Simulation summary

| Compound | Symmetry | Theory | Result | experiment |
|---|---|---|---|---|
| Ag1 K3 O2 | P4_2/mcm, tetragonal | r2SCAN | volume 20.1 Å³ per atom | Ag1 K3 O2 (P212121): volume 21.24 Å³/atom (diffraction) |
| Ba1 Ga2 Ge1 S6 | P1, triclinic | r²SCANh | net magnetic moment 0.00 μB per atom | - |
| Ag1 Bi2 I3 O2 | P2_1/m, monoclinic | r²SCAN+rVV10 | formation energy -0.85 eV per atom | - |
| Cl1 I2 O3 S1 | P-1, triclinic | HSE06+D3 | volume 23.3 Å³ per atom | - |
| Cu2 Hf1 Sc1 | Fm-3m, cubic | r2SCAN | density 8.66 g/cm³; energy above competing phases 54 meV/atom; cohesive energy 4.71 eV/atom; states at Fermi level 0.81 per eV per atom | - |
| Cd2 Mg1 O6 W1 | R3, rhombohedral | HSEsol | theoretical least direct gap 4.15 eV; density 7.75 g/cm³; energy above competing phases 22 meV/atom | - |
| Cr1 Mo1 O5 P1 | C2/c, monoclinic | r²SCAN+rVV10 | theoretical band gap 1.34 eV | - |
| As1 Li1 S1 Zr1 | R3m, rhombohedral | HSE06 | theoretical band gap 0.49 eV | - |